Calculated properties

| compound | space group | case | experiment | functional | remark | theoretical band gap [eV] |
|---|---|---|---|---|---|---|
| AgBi2Te4 | P-3m1 | - | - | r2SCAN+rVV10 | - | 0.00 |
| cuprous ferrite (CuFeO2) | Pnma | - | CuFeO2 (R-3m): band gap = 1.5 eV (p-type) | HSE06 | - | 2.99 |
| V2Al2BO8 | P2_1 | - | - | HSE06 | - | 1.67 |
| CdZnSe2 | P-4m2 | - | CdZnSe2 (alloy, F-43m): band gap = 2.1 eV (experimental value quoted from Adachi's 2009 compilation) | HSE06 | - | 1.79 |
| Bi2PoTeS | P2_1/m | - | - | r2SCAN+D4 | without spin-orbit coupling | 0.47 |
| BaSbF5 | Pbcm | - | - | HSE06 | - | 6.12 |
| Ti3SiO6 | Pbcm | - | - | r2SCAN+U | - | 1.12 |
| BiTi2O6 | P-1 | - | - | r2SCAN+rVV10 | - | 2.45 |
| Y6O10 | C2/m | - | - | r2SCAN | - | 3.68 |
| Mg11Mn7Fe2GaRhTiGe7O40 | R3m | - | - | r2SCAN+U | - | 1.13 |
| Mn3CuLa4P3O4Te | P4/nmm | - | - | HSE06 | - | 1.28 |
| Zn2ScGe2 | P-3m1 | spin-restricted | - | r2SCAN | - | 0.00 |